Computed values

According to DFT (LDA), rhombohedral TiSrN2 (R-3m, No. 166) has a heat of formation of -1.54 eV/atom.
At the BEEF-vdW level, TiTa2W3 (P2/m) shows a heat of formation of -0.03 eV/atom.
At the DFT-r2SCAN level, MoF3 (C2/m) (remark: doubtful: it includes the strain energy of another functional's geometry) shows a heat of formation of -2.45 eV/atom.
According to DFT-HSE06, tetragonal RhTiZr2 (P4/mmm, No. 123) has a heat of formation of -0.46 eV/atom.
At the DFT-r2SCAN level, hexagonal BeCsAs (P-6m2, No. 187) shows a heat of formation of -0.46 eV/atom.
At the DFT-PBEsol level, CuAlSTe (I212121) shows a heat of formation of -0.50 eV/atom.
According to DFT-r2SCAN, orthorhombic Ru2TaTi (Cmcm, No. 63) has a heat of formation of -0.61 eV/atom.
According to MACE-MPA-0 (machine-learned potential), InAl3 (Cmmm) has a heat of formation of 0.15 eV/atom.
According to r2SCAN+rVV10, monoclinic SnSbTe3 (P21/m, No. 11) has a heat of formation of -0.17 eV/atom.
At the SevenNet-l3i5+D3(BJ) (machine-learned potential) level, CsAgO2 (Pmmm) shows a heat of formation of -0.61 eV/atom.
At the DFT-PBEsol level, hexagonal Pt6SrB2 (P6/mmm, No. 191) shows a heat of formation of -0.53 eV/atom.
At the DFT-r2SCAN level, SrLu2S4 (Fd-3m) shows a heat of formation of -2.34 eV/atom.
At the DFT (LDA) level, vacancy-ordered double perovskite rubidium hexachlorostannate(IV) shows a heat of formation of -1.70 eV/atom. In the lab, it shows a formation enthalpy of -1529 kJ/mol (powder, 298 K, solution calorimetry).
According to DFT-HSE06, orthorhombic PtRhRuNb (Pmmm, No. 47) has a heat of formation of -0.67 eV/atom.
At the OFR2 level, tetragonal Ga4Sc3HfSb4 (I4mm, No. 107) shows a heat of formation of -0.50 eV/atom.
At the vdW-DF3-opt2 level, CaSnTe2 (P4/mmm) shows a heat of formation of -1.02 eV/atom.
According to DFT-HSE06, tetragonal InCs2Br5 (P4/mmm, No. 123) has a heat of formation of -1.55 eV/atom.
At the DFT-HSE06 level, tetragonal ZnMg3Se4 (I-42m, No. 121) (remark: doubtful: it includes the strain energy of another functional's geometry) shows a heat of formation of -1.27 eV/atom.
At the GAM level, trigonal Zn2MgTe3 (P3m1, No. 156) shows a heat of formation of -0.36 eV/atom.
At the RPA@r2SCAN level, MgSiO3 post-perovskite (Cmcm) shows a heat of formation of -2.90 eV/atom. Experimentally, MgSiO3 (enstatite, Pbca) has a formation enthalpy of -3.2129 eV/atom (298 K).
According to r2SCAN+rVV10, tetragonal Ni2Fe4Ti3Hf3 (I4/mmm, No. 139) has a heat of formation of -0.20 eV/atom.
At the PET-MAD-S 1.6 (machine-learned potential) level, monoclinic Cd2LiNaI6 (Cm, No. 8) shows a heat of formation of -1.13 eV/atom.
At the DFT-HSE06 level, monoclinic Pt2RhSi (C2/m, No. 12) (remark: doubtful: it includes the strain energy of another functional's geometry) shows a heat of formation of -0.68 eV/atom.
At the vdW-DF3-opt2 level, orthorhombic SnBa2Ge (Amm2, No. 38) (remark: doubtful: it includes the strain energy of another functional's geometry) shows a heat of formation of -0.70 eV/atom.
At the OFR2 level, MnNi3Ga2 (P-3m1) shows a heat of formation of -0.34 eV/atom.
At the DFT-HSE06 level, monoclinic Na2K2CsH5 (C2/m, No. 12) shows a heat of formation of -0.16 eV/atom.
According to MS-B86bl, orthorhombic NiPrB2 (Amm2, No. 38) (remark: not the ground state) has a heat of formation of -0.27 eV/atom.
According to DFT (LDA), Ge6S5Se (C2/m) (remark: doubtful: it includes the strain energy of another functional's geometry) has a heat of formation of -0.31 eV/atom.
At the DFT-PBEsol level, tetragonal Sb2GeS (I-42d, No. 122) shows a heat of formation of 0.27 eV/atom.
According to rSCAN, hexagonal GaV4GeC2 (P-6m2, No. 187) (remark: doubtful: it includes the strain energy of another functional's geometry) has a heat of formation of -0.59 eV/atom.
According to DFT-r2SCAN, rhombohedral Ag5W (R32, No. 155) has a heat of formation of 0.65 eV/atom.
According to DFT-r2SCAN, cubic PtMoTi2 (Fm-3m, No. 225) has a heat of formation of -0.71 eV/atom.